First-principles data

cubic thorium disulfide (111) [No. 225], 11.4 Å film | DFT-HSE06 | theoretical direct band gap: 3.586 eV
trigonal Y₂GeCl₂ [No. 164], free-standing 2D crystal, 2 layers | LDA (VWN) (remark: doubtful: the gap is so narrow that the bands may be crossed or inverted) | theoretical direct band gap: 0.473 eV
Y4CSn2 [I4/mmm], (100) surface, 4.7 Å film | DFT-r2SCAN | theoretical direct band gap: 0.332 eV
tetragonal RbLi₂F₃ (100) [No. 139], 5.8 Å film | DFT-HSE06 | theoretical direct band gap: 7.429 eV
FeOCl-type zirconium nitride chloride, free-standing 2D crystal, 2 layers | GW (G₀W₀@r²SCAN) | theoretical direct band gap: 3.195 eV; vs expt.: bulk ZrNCl (R-3m): smallest direct gap = 3.4 eV (at an unstated temperature, by optical absorption)
triclinic InAlSe₂ (100) [No. 2], 4.9 Å film | HISS | theoretical direct band gap: 2.211 eV
rhombohedral In₄AlAs₃Sb₂ (11-20) [No. 160], 6.5 Å film | DFT-HSE06 | theoretical direct band gap: 1.023 eV
Rb2CuVS4 [Fddd], (010) surface, 16.6 Å film | DFT-HSE06 | theoretical direct band gap: 1.930 eV
beta-sodium azide (10-10), 6.3 Å film | HSE12s | theoretical direct band gap: 3.679 eV
monoclinic MgPbBr₄ [No. 10], free-standing 2D crystal, 1 layer | r²SCAN+D3(BJ) | theoretical direct band gap: 4.145 eV
monoclinic AgCdInSe₃ (010) [No. 8], 6.4 Å film | DFT-HSE06 | theoretical direct band gap: 1.964 eV
monoclinic AgBi₂S₃F [No. 11] | r²SCAN+D4 | theoretical direct band gap: 1.605 eV
monoclinic Rb₂HOBr (100) [No. 11], 13.1 Å film | PBEsol+D3(BJ) | theoretical direct band gap: 3.153 eV
orthorhombic Cu₂GeSe₂Te (100) [No. 44], 8.1 Å film | DFT-HSE06 | theoretical direct band gap: 0.530 eV
tetragonal Rb₂TiCl₄Br₂ (100) [No. 139], 14.3 Å film | DFT-r2SCAN | theoretical direct band gap: 2.116 eV
tetragonal K₂MgGeSe₄ [No. 121] | WC | theoretical direct band gap: 2.055 eV
orthorhombic Ag₂CdGeSe₂Te₂ (110) [No. 42], 6.1 Å film | HISS+SOC | theoretical direct band gap: 1.965 eV
orthorhombic RaSrCdSb₂ [No. 36] | HISS | theoretical direct band gap: 1.201 eV | reciprocal of the direction-averaged inverse hole effective mass: 0.260 mₑ
KIrS₂, thin film exposing the (11-20) face, about 11 Å thick (on the ordered crystal's own axes) | WC | theoretical direct band gap: 0.404 eV
rhombohedral ZrTiSnS₆ [No. 146], free-standing 2D crystal, 2 layers | HSE06+D3(BJ) (remark: doubtful: the cells may differ in a second way, such as a distortion that only some of them made, so their differences needn't come from the stated change) | theoretical direct band gap: 1.762 eV
orthorhombic Lu₂ZrO₅ (110) [No. 63], 7.6 Å film | r²SCAN+D3(BJ)-ATM | theoretical direct band gap: 4.132 eV
monoclinic Y₂Sc₂AlN₅ (100) [No. 12], 18.8 Å film | DFT-HSE06 | theoretical direct band gap: 0.549 eV
Ca₃SnSe₄, thin film exposing the (110) face, about 12 Å thick ({100} on the underlying cubic axes), with Zn for the outermost Ca | DFT-PBEsol (remark: doubtful: the gap is so narrow that the bands may be crossed or inverted) | theoretical direct band gap: 0.405 eV
Ga5PAs3Sb [Cm], (010) surface, 8.1 Å film | DFT (LDA) | theoretical direct band gap: 1.149 eV
orthorhombic MgZnTe₂ (100) [No. 33], 11.4 Å film | vdW-DF3-opt2 | theoretical direct band gap: 1.973 eV
rhombohedral RbScS₂ (11-20) [No. 166], 11.4 Å film | WC | theoretical direct band gap: 1.788 eV
orthorhombic zinc metasilicate (010) [No. 30], 14.4 Å film | HISS | theoretical direct band gap: 5.795 eV
orthorhombic lead(IV) sulfide (100) [No. 58], 10.8 Å film | HISS | theoretical direct band gap: 1.401 eV
BaSrSi [F-43m], (110) surface, 13.6 Å film | N12-SX | theoretical direct band gap: 0.524 eV
MgTe [R-3m] | r²SCAN+D3(BJ) | theoretical direct band gap: 2.819 eV; vs expt.: MgTe (F-43m): band gap = 3.5 eV (quoted in the Experimental column of Table 1)
rhombohedral germanium phosphide [No. 160], free-standing 2D crystal, 3 layers | HSE12 | theoretical direct band gap: 2.506 eV; vs expt.: bulk GeP (C2/m): band gap = 0.9 eV
monoclinic HgPH₃ [No. 11], free-standing 2D crystal, 2 layers | DFT-HSE06 | theoretical direct band gap: 3.167 eV